Simulation summary

PBE+D3(BJ) predicts that Hg1 Pb1 S2 (space group P4/mmm, No. 123) has a density of states N(E) averaged over approximately E_F ± 0.2 eV of 0.216 states/eV per atom and an average v_F of 7.203 10⁵ m/s.
DFT-PBE predicts that Al1 In1 O6 Zn3 (space group R3m, No. 160) has an enthalpy of formation of -1.8 eV per atom.
DFT (LDA) gives ThGeO4 (space group I41/amd) a computed energy band gap of 4.0 eV.
rSCAN predicts that ordered Ga0.5Al0.5P0.5Sb0.5 (space group R3m, No. 160) (under biaxial strain of -0.75% in the (0001) plane) (remark: doubtful) has a density of states N(E) averaged over approximately E_F ± 0.2 eV of 0.015 states/eV per atom.
DFT-PBEsol predicts that a two-dimensional structure of C1 O2 Sn2 (+6% in-plane biaxial strain) has an E_vac − E_CBM of 6.1 eV.
DFT-PBEsol gives Ba2 La1 O6 Ta1 (space group C2/m, No. 12) (using the LaPb2TaO6 cell parameters) a computed minimum direct band gap of 3.639 eV.
DFT-PBE gives Hf1 O4 W1 (space group Cmmm, No. 65) (under biaxial strain of -1.5% in the (001) plane) a cell volume per atom of 12 Å³ per atom.
PW91 gives Mo3 S8 Ti1 (space group P-6m2, No. 187) a computed energy band gap of 0.0 eV.
PET-OMat-S (machine-learned potential) predicts that ordered SnGeSe1.5Te1.5 (space group Cm, No. 8) has a bulk elastic modulus of 26 GPa.
PET-OMat-S (machine-learned potential) gives GaAl2AsSb2 (space group Pm) (+0.75% shear strain between [010] and [100]) a ΔE vs. the undeformed cell of 0.216 meV per atom and a stress in shear of 0.312 GPa.
rev-vdW-DF2 gives Mo4SSe7 (space group Pm) (+0.75% biaxial strain in the (001) plane) (remark: doubtful) an effective mass of electrons of 0.62 mₑ.
DFT-PBE gives Ag2Cu3InSn2 (space group Pm) (+1% uniaxial strain along [010]) a longest Sn–X distance (X = first-shell neighbor) of 3.099 Å and a strain averaged over the two transverse directions of -0.368 %.
PET-OMat-S (machine-learned potential) gives LiGaSTe (space group Aem2) a bulk elastic modulus of 29 GPa.
MACE-MPA-0 (machine-learned potential) gives PtSeTe (space group P3m1) (-2.4% uniaxial strain along [11-20]) (remark: doubtful: it relaxed to a cell whose proportions differ from the given one's by over 8%) a ΔE vs. the undeformed cell of 3.711 meV per atom and a tension-positive uniaxial stress of -1.988 GPa.
DFT-PBEsol gives PdHg2Zn (space group Pmm2) (+3% biaxial strain in the (001) plane) (remark: doubtful) a ΔE vs. the undeformed cell of 5.516 meV per atom.
DFT (LDA) predicts that S3 Sn1 Sr1 (space group R3m, No. 160) (at a pressure of 1 GPa) has a computed energy band gap of 0.3 eV.
PBE+D3(BJ) predicts that rhombohedral Bi2Se3 (space group R-3m) has a cell volume per atom of 28 Å³ per atom. Measurements on it find a volume of 28.38 Å³/atom (diffraction).
SCAN predicts that ReTe2 (rhenium ditelluride) (space group Pa-3, No. 205) (remark: doubtful: it includes the strain energy of another functional's geometry) has an energy difference ΔE with respect to the trigonal prismatic 2H phase of 36.62 meV per atom.
LDA (VWN) gives Co2 Zr1 (space group Fd-3m, No. 227) (under biaxial strain of +1.5% in the (001) plane) a density of states N(E) averaged over approximately E_F ± 0.2 eV of 1.262 states/eV per atom.
DFT-PBEsol predicts that Br4 F2 Mg3 (space group I4/mmm, No. 139) (under biaxial strain of -1.2% in the (001) plane) has a hole effective mass (harmonic mean over directions) of 1.327 mₑ, a ΔE vs. the undeformed cell of 1.642 meV per atom and a mean in-plane stress σ_∥ (positive = tensile) of -0.829 GPa.
PBE+D3(BJ) gives ordered W0.5Mo0.5S0.5Se1.5 (space group Pmn2_1, No. 31) (under biaxial strain of +0.5% in the (010) plane) a unit cell dimension a of 3.261 Å, a unit cell dimension b of 12.60 Å, a lattice constant c of 5.643 Å, a mass per unit volume of 7.862 g/cm³, an average distance from each atom to its closest neighbor of 2.491 Å and a shortest W–X distance (X in the first shell) of 2.528 Å.
rev-vdW-DF2 gives ordered W0.25Mo0.75Se1.5Te0.5 (space group P3m1, No. 156) a unit cell dimension a of 3.359 Å, a lattice constant c of 26.62 Å, a mass per unit volume of 7.664 g/cm³ and an average distance from each atom to its closest neighbor of 2.577 Å.
GFN1-xTB (tight binding) predicts that luzonite Ga0.75Al0.25As (space group P-43m, No. 215) (under biaxial strain of +1.2% in the (001) plane) has a cell volume per atom of 24 Å³ per atom.
DFT-r2SCAN gives ordered Co2Ge0.5Si0.5 (space group P-6m2, No. 187) (at a pressure of 6 GPa) a computed energy band gap of 0.0 eV.